Computed values

## NaSb (P21/c)
DFT (PBE) results
V/N: 30.4 Å³ per atom
measured: volume 29.80 Å³/atom (diffraction)

## cubic Laves phase NaAu2, (001)-plane biaxial strain: -1.5%
DFT (PBE) results
V/N: 20.6 Å³ per atom
measured: unstrained NaAu2 (Fd-3m): volume 20.16 Å³/atom (diffraction)

## ordered Ga0.8Al0.2P0.2Sb0.8 (No. 8)
DFT-LDA results
V/N: 26.3 Å³ per atom

## ordered W0.5Mo0.5B2 (No. 187)
DFT (PBEsol) results
V/N: 9.0 Å³ per atom

## ZrFeAs (Pnma)
DFT (PBE) results
V/N: 15.3 Å³ per atom

## Hf2Zr2Si3Ge (Pm), -2.4% biaxial strain in the (001) plane
PET-MAD-S 1.6 (machine-learned potential) results
V/N: 17.1 Å³ per atom

## GeSi3 (Fmm2), -0.5% uniaxial strain along [001]
SevenNet-l3i5 (machine-learned potential) results
V/N: 22.3 Å³ per atom

## ScTl2GaSe4 (P2/m)
DFT (PBEsol) results
V/N: 24.6 Å³ per atom

## As1 Mg3 P1 (No. 25), (010)-plane biaxial strain: +1.5%
DFT-LDA results
V/N: 23.1 Å³ per atom

## PbSiO3 (Pm-3m), +1.6% biaxial strain in the (111) plane
DFT (PBE) results
V/N: 10.8 Å³ per atom
measured: unstrained PbSiO3 (P2/c): volume 14.79 Å³/atom (diffraction)

## ordered Sn0.4Ge0.2Si0.4 (No. 160)
DFT (PBEsol) results
V/N: 26.1 Å³ per atom

## B19 WIr
DFT (PBEsol) results
V/N: 14.7 Å³ per atom
measured: volume 14.78 Å³/atom (diffraction)

## Ba1 O6 Pb1 Ti2 (No. 38), pressure: 9 GPa
PET-OMat-S (machine-learned potential) results
V/N: 12.3 Å³ per atom

## Ba2 Mn1 O6 Sc2 (No. 139)
PET-OMat-S (machine-learned potential) results
V/N: 15.5 Å³ per atom

## Fe1 P1 V1 (No. 216)
PET-OMat-S (machine-learned potential) results
V/N: 12.6 Å³ per atom

## HfZrN2 (C2/m), +2.4% biaxial strain in the (010) plane
MACE-MPA-0 (machine-learned potential) results
V/N: 12.3 Å³ per atom

## W2Co2CuAl3 (Pmmm)
DFT (PBE) results
V/N: 13.5 Å³ per atom

## HfZr3Se8 (P-4m2), at 2 GPa
GFN1-xTB (tight binding) results
V/N: 23.4 Å³ per atom

## Ca1 O6 Pb1 Ti2 (No. 123)
DFT (PBEsol) results
V/N: 11.7 Å³ per atom

## Ba2FeTaO6 (Fm-3m)
SevenNet-l3i5 (machine-learned potential) results
V/N: 13.8 Å³ per atom

## fct PtFe, pressure: 6 GPa
MEAM (force field) results
V/N: 12.8 Å³ per atom
measured: PtFe (P4/mmm) at ambient pressure: volume 13.80 Å³/atom (diffraction)

## Ag1 Ni2 Sn1 (No. 225), (111)-plane biaxial strain: +2.4%
DFT (PBEsol) results
V/N: 14.6 Å³ per atom

## ordered Si0.5Sn0.5 (No. 8)
PET-OMAD-S (machine-learned potential) results
V/N: 26.5 Å³ per atom

## AgAsSe2 (P3m1)
DFT (PBEsol) results
V/N: 26.1 Å³ per atom
measured: AgAsSe2 (R-3m): volume 22.54 Å³/atom (diffraction)

## ordered Sn0.5Ge0.25Si0.25 (No. 160)
DFT (PBEsol) results
V/N: 27.8 Å³ per atom

## gamma′-Ni3Al (Pm-3m), at 4 GPa
PET-OMat-S (machine-learned potential) results
V/N: 11.0 Å³ per atom

## AuCuIn2Sn6 (C2)
DFT (PBE) results
V/N: 25.8 Å³ per atom

## In1 N4 Sc2 Y1 (No. 99), pressure: 2.5 GPa
revPBE results
V/N: 12.7 Å³ per atom

## ordered W0.5Mo0.5 (No. 65)
DFT (PBE) results
V/N: 15.9 Å³ per atom

## LaLuO3 (P3m1)
RPBE results
V/N: 15.4 Å³ per atom

## Ag1 Cl1 (No. 186)
GFN1-xTB (tight binding) results
V/N: 27.7 Å³ per atom
measured: Ag1 Cl1 (Fm-3m): volume 21.33 Å³/atom (diffraction)

## Fe (No. 225)
DFT (PBE) results
remark: doubtful
V/N: 10.2 Å³ per atom
measured: volume 11.58 Å³/atom (diffraction)